First-principles data

When Sr2NbO4 [I4/mmm] (pressurized to 5 GPa) is calculated with TM, the density of states N(E) averaged over approximately EF ± 0.2 eV is 0.402 states/eV per atom.

When NbWV2Ge2 [P4mm] is calculated with PET-MAD-S 1.6 (machine-learned potential), the cell volume per atom is 14.8 Å3/atom.

We ran r²SCAN+rVV10 on Ni2Cu3 [C2/m] and found that its formation energy from the elements is 0.05 eV per atom.

When AgZn3InS5 [P1] is calculated with MACE-MPA-0 (machine-learned potential), the formation energy from the elements is -0.65 eV per atom.

When CaIr2SiGe [I4mm] is calculated with HISS, the lowest optical phonon frequency at Γ (imaginary shown as negative) is 131.7 cm^-1.

When KCuSe [P63/mmc] is calculated with r²SCAN, the theoretical minimum direct energy gap is 0.614 eV.

When Ba4H4At3Cl [I4mm] is calculated with DD-RSH-CAM, the theoretical bandgap is 4.73 eV.

We ran BEEF-vdW on TiSiP2 [Pm] and found that its cell volume per atom is 15.1 Å3/atom.

When WO2 (P21/c) is measured, the volume is 11.09 Å³/atom (diffraction). We ran HISS on rutile WO2 [P42/mnm] and found that its cell volume per atom is 10.8 Å3/atom.

We ran PET-MAD-S 1.6+D3(BJ) (machine-learned potential) on Sr2TeI2 [P-3m1] ((0001)-plane biaxial strain: +2%) and found that its cell volume per atom is 42.1 Å3/atom.

We ran r²SCAN on α-cristobalite GeO2 (ε_biax = -1.5% in the (100) plane, all other strains zero) and found that its average distance from each atom to its closest neighbor is 1.744 angstrom, its shortest bond length from Ge to its first coordination sphere is 1.744 angstrom and its maximum first-shell Ge–neighbour separation r_max is 1.745 angstrom.

When Pb2HgSn2S5 [R-3m] is calculated with r²SCAN, the theoretical bandgap is 0.35 eV.

When ScInZr2C4 [Cmmm] is calculated with PBEsol, the theoretical bandgap is 0.00 eV.

We ran LDA on In2Ga2P3As [Cmm2] and found that its cell volume per atom is 22.8 Å3/atom.

When Mg3Ga2O6 [R3m] is calculated with PBEsol, the bulk elastic modulus is 151 GPa.

Measurements on unstrained SrCl2 (Fm-3m) find a volume of 28.23 Å³/atom (diffraction). We ran rVV10 on fluorite-type SrCl2 (uniaxial strain ε = -2.4% along [110]) and found that its cell volume per atom is 28.2 Å3/atom.